- B-Ta2O5 (C2/c), +0.75% biaxial strain in the (010) plane: DFT (PBEsol) hole mass (harmonic mean over directions) 3.154 m_e, energy relative to the unstrained cell 0.882 meV/atom, mean in-plane stress, positive in tension 1.993 GPa
- ScVS2Se2 (P3m1): r²SCAN+rVV10 density of states within about 0.2 eV of the Fermi level 0.267 states/eV per atom, spin polarisation near the Fermi level 14.69 %, largest spin moment on one atom 0.938 μB
- CaNbO2S (P4/mmm): DFT-LDA density of states within about 0.2 eV of the Fermi level 0.270 states/eV per atom, shear modulus (Hill average) 57.60 GPa, Young's modulus (Hill average) 153.3 GPa, elastic constant C11 396.2 GPa, elastic constant C12 112.0 GPa, elastic constant C13 40.71 GPa
- Cd2Zn2TeSe3 (Fmm2): Stillinger-Weber (force field) lowest optical phonon at the zone centre (negative if imaginary) 99.09 cm⁻¹
- NaKCl2 (R-3m): PBE+D3(BJ)+SOC calculated band gap 4.92 eV
- BAs (P-6m2): GFN1-xTB (tight binding) lowest optical phonon at the zone centre (negative if imaginary) -224.4 cm⁻¹
- Ti2CO2 (I-4m2): MACE-MPA-0+D3(BJ) (machine-learned potential) (remark: doubtful: it relaxed to a cell whose proportions differ from the given one's by over 8%) volume 11.9 Å³/atom
- CdHgSTe (P3m1), -1.5% biaxial strain parallel to (0001): DFT (PBEsol) volume 29.2 Å³/atom
- YGaO3 (R32), in the YAlO3 lattice: SevenNet-l3i5+D3(BJ) (machine-learned potential) lowest optical phonon at the zone centre (negative if imaginary) 136.7 cm⁻¹
- TaSnPt2Te8 (P2/m): DFT-LDA calculated band gap 0.00 eV
- InGaP2 (P3m1), -0.8% [0001] uniaxial strain: PBE0@PBE calculated band gap 2.11 eV [lab value: unstrained Ga0.5In0.5P (alloy, F-43m): band gap = 1.85 eV (direct)]
- BeCd2HgS4 (Pmm2): WC formation energy -0.60 eV/atom
- InGaAl5As7 (Cm), -2% [010] uniaxial strain: DFT (PBE) electron effective mass 0.08 m_e
- In2Al2N3As (Cm), +2.4% strain along the [010] axis, no transverse cell relaxation: PET-OMAD-S (machine-learned potential) energy relative to the unstrained cell 4.529 meV/atom, uniaxial stress, positive in tension 3.889 GPa
- sphalerite (ZnS): Stillinger-Weber (force field) longitudinal speed of sound in a polycrystal 5.132 km/s, transverse speed of sound in a polycrystal 2.307 km/s, elastic Debye temperature 286.6 K [lab value: longitudinal speed of sound = 5.51 km/s (β), transverse speed of sound = 2.776 km/s (295 K, Voigt-Reuss-Hill average of measured elastic constants), Debye temperature = 339 K (calorimetric, low-temperature heat capacity)]
- body-centered cubic W: DFT (PBE) elastic constant C44 144.9 GPa, Poisson's ratio (Hill average) 0.290, longitudinal speed of sound in a polycrystal 5.176 km/s, transverse speed of sound in a polycrystal 2.815 km/s, elastic Debye temperature 370.2 K [lab value: C44 = 160.72 GPa (bcc, single crystal, 300 K), Poisson's ratio = 0.28 (wire), longitudinal speed of sound = 5.22 km/s (polycrystal, 295 K), transverse speed of sound = 2840 m/s (bcc), Debye temperature = 400 K (low-temperature value)]
- beta-TaNO (P21/c), +0.75% [100] uniaxial strain: PET-MAD-S 1.6 (machine-learned potential) energy relative to the unstrained cell 0.636 meV/atom, uniaxial stress, positive in tension 2.567 GPa
- Ga3Sb2N (Cc): PET-OMat-S (machine-learned potential) volume 22.1 Å³/atom
- PtNi6 (C2/m), in the ferromagnetic phase: DFT-LDA density of states within about 0.4 eV of the Fermi level 1.579 states/eV per atom, spin polarisation near the Fermi level -50.27 %, largest spin moment on one atom 0.619 μB
- SnSiO4 (P2): rigid-ion Morse (force field) volume 16.0 Å³/atom
- ZrTi7N4 (Cm), +2% biaxial strain parallel to (001): PET-OMat-S (machine-learned potential) energy relative to the unstrained cell 8.652 meV/atom, mean in-plane stress, positive in tension 6.327 GPa
- PdTe2 (P-3m1), at 1 GPa: DFT (PBEsol) volume 23.5 Å³/atom [lab value: PdTe2 (P-3m1) at ambient pressure: volume = 23.90 Å³/atom (113 K, diffraction)]
- BaSrZr2S6 (P-6m2): optB88-vdW calculated band gap 0.00 eV
- Cd3GaC (Pm-3m): r2SCAN meta-GGA formation energy 0.75 eV/atom
- SnGeSi (P3m1): PET-MAD-S 1.6 (machine-learned potential) volume 25.8 Å³/atom
- Al2SeS (R3m): vdW-DF-cx formation energy -0.83 eV/atom
- AuInSn2 (P4mm): PET-OMAD-S (machine-learned potential) bulk modulus 61 GPa
- vacancy-ordered double perovskite Rb2SnCl6 (Fm-3m): AM05 electron effective mass 0.55 m_e
- B2 MgSc (Pm-3m), -1% uniaxial strain along [110]: r2SCAN meta-GGA lowest optical phonon at the zone centre (negative if imaginary) 267.8 cm⁻¹
- MgGeN2 (I-42d): DFT (PBEsol) static dielectric constant 9.3
- CaCu3V4O12 (C2/m): PBE+U largest spin moment on one atom 1.030 μB
- W3MoGeSi7 (Cm): LAK density of states within about 0.4 eV of the Fermi level 0.095 states/eV per atom